Calculated properties

## tetragonal InBi in P4/nmm, +2.4% uniaxial strain along [001], other dimensions held
PET-OMat-S (machine-learned potential) results
lowest optical phonon at the zone centre (negative if imaginary): 29.33 cm⁻¹

## rock-salt YAs in Fm-3m
revTPSS results
density of states within about 0.2 eV of the Fermi level: 0.112 states/eV per atom

## trigonal MnFePd in P3m1
LDA results
volume: 11.4 Å³/atom

## trigonal ordered Sn0.8Ge0.2Se2 in P-3m1, +2.4% uniaxial strain along [1-100]
PBE+D3(BJ) results
lattice constant a: 3.858 Å
lattice constant c: 29.45 Å
density: 5.932 g/cm³
mean distance to the nearest neighbour: 2.699 Å
shortest distance from Se to its first shell of neighbours: 2.624 Å
longest distance from Se to its first shell of neighbours: 2.746 Å

## CaTl2Si2 in P4mm
PET-OMat-S (machine-learned potential) results
volume: 30.4 Å³/atom

## cubic NaBaHfBiO6 in F-43m
MACE-MPA-0 (machine-learned potential) results
volume: 14.8 Å³/atom

## tetragonal Pb2HfTiO6 in P4mm
SevenNet-0 (machine-learned potential) results
bulk modulus: 100 GPa

## tetragonal NaAlSi in P4/nmm
PBEsol results
lattice constant a: 4.103 Å
lattice constant c: 7.296 Å
density: 2.110 g/cm³
mean distance to the nearest neighbour: 2.744 Å
shortest distance from Na to its first shell of neighbours: 3.110 Å
longest distance from Na to its first shell of neighbours: 3.520 Å
experiment: a = 4.122, c = 7.363 Å (anti-PbFCl type, tetragonal, XRD)

## rhombohedral Li6SbBi in R-3m, +1% biaxial strain in the (0001) plane, other dimensions held
r2SCAN results
remark: doubtful
shortest distance from Li to its first shell of neighbours: 2.835 Å
longest distance from Li to its first shell of neighbours: 2.895 Å

## vacancy-ordered double perovskite Rb2PdCl6 in Fm-3m
r2SCAN results
calculated band gap: 1.48 eV

## cubic BAs in F-43m, -2.4% biaxial strain in the (001) plane
PET-OMat-S (machine-learned potential) results
remark: without LO-TO splitting
highest zone-center phonon: 711 cm-1
experiment: unstrained BAs (zinc blende, F-43m): highest zone-centre phonon = 698 cm⁻¹ (single crystal, 294 K, Raman spectroscopy)

## orthorhombic ordered ZnSe0.5Te0.5 in Amm2
MACE-MPA-0 (machine-learned potential) results
remark: without LO-TO splitting
highest zone-center phonon: 184 cm-1

## trigonal ordered In0.25Al0.75N in P3m1, +2% biaxial strain in the (0001) plane, other dimensions held
PBEsol results
hole mass (harmonic mean over directions): 0.784 m_e
energy relative to the unstrained cell: 11.65 meV/atom
mean in-plane stress, positive in tension: 7.875 GPa

## trigonal Ba2SrZr3O9 in P-3m1
PBE results
lattice constant a: 5.964 Å
lattice constant c: 7.299 Å
density: 5.761 g/cm³
mean distance to the nearest neighbour: 2.279 Å

## MgCrPBr in Pmm2, +4.5% shear strain between [010] and [001]
LDA (VWN) results
magnetic moment: 1.00 μB/atom

## monoclinic In2Sb2Se3Te3 in Cm, on the lattice of Bi2Sb2Se3Te3
WC results
calculated band gap: 0.29 eV

## NaCl-type InP
PET-MAD-S 1.6 (machine-learned potential) results
bulk modulus: 78 GPa
experiment: bulk modulus = 130 GPa (6-coordinate, high-pressure phase)

## RhCo in P-6m2
PBEsol results
lattice constant a: 2.620 Å
lattice constant c: 4.138 Å
density: 10.93 g/cm³
mean distance to the nearest neighbour: 2.563 Å
shortest distance from Rh to its first shell of neighbours: 2.563 Å
longest distance from Rh to its first shell of neighbours: 2.620 Å

## Ti6InPb in P-6m2, -2% biaxial strain in the (11-20) plane
LDA results
density of states within about 0.2 eV of the Fermi level: 0.931 states/eV per atom
energy relative to the unstrained cell: 8.569 meV/atom
mean in-plane stress, positive in tension: -3.590 GPa

## hexagonal Si3N4 in P6_3/m, at 20 GPa, started as P63/m
GFN1-xTB (tight binding) results
enthalpy relative to the I-43d structure: -2.22 meV/atom

## rhombohedral ordered InP0.5As0.5 in R3m, +2.4% biaxial strain in the (11-20) plane
MACE-MPA-0 (machine-learned potential) results
volume: 28.9 Å³/atom

## rhombohedral SnHf5N8 in R-3m, -1% biaxial strain in the (0001) plane
PBE results
hole mass (harmonic mean over directions): 0.636 m_e
energy relative to the unstrained cell: 3.403 meV/atom
mean in-plane stress, positive in tension: -3.986 GPa

## cubic NiAl in P2_13
PBEsol results
density of states within about 0.2 eV of the Fermi level: 0.310 states/eV per atom

## GaAl4Sb5 in I-4
PBE results
density: 4.322 g/cm³
mean distance to the nearest neighbour: 2.696 Å
lattice constant a: 9.849 Å
lattice constant c: 6.229 Å
mean distance from the Sb site to its 4 nearest neighbours: 2.697 Å

## cubic LaGaO3, at 6 GPa
PBEsol results
remark: without LO-TO splitting
highest zone-center phonon: 696 cm-1

## monoclinic PtNi3SiGe3 in Pm, -2.4% biaxial strain in the (001) plane
PET-OMat-S (machine-learned potential) results
energy relative to the unstrained cell: 10.58 meV/atom
mean in-plane stress, positive in tension: -5.036 GPa

## orthorhombic Pb2ZrTiO6 in Pmm2
r2SCAN results
calculated band gap: 2.95 eV

## InGaAs2 in Cm
PBEsol results
lattice constant a: 18.06 Å
lattice constant b: 4.152 Å
lattice constant c: 8.338 Å
density: 5.474 g/cm³
mean distance to the nearest neighbour: 2.494 Å
β of the conventional cell: 103.3 °

## tetragonal CoNiCu2 in P4mm
EAM (force field) results
remark: without LO-TO splitting
highest zone-center phonon: 301 cm-1

## trigonal MgZn5O6 in P3m1, -3% biaxial strain in the (10-10) plane
PBEsol results
energy relative to the unstrained cell: 12.11 meV/atom
mean in-plane stress, positive in tension: -5.178 GPa

## rhombohedral ZnSnN2 in R3m
LDA results
lattice constant a: 3.355 Å
lattice constant c: 16.21 Å
density: 6.686 g/cm³
mean distance to the nearest neighbour: 2.021 Å

## rhombohedral Ca2TiSnO6 in R3m
PBEsol results
formation energy: -2.72 eV/atom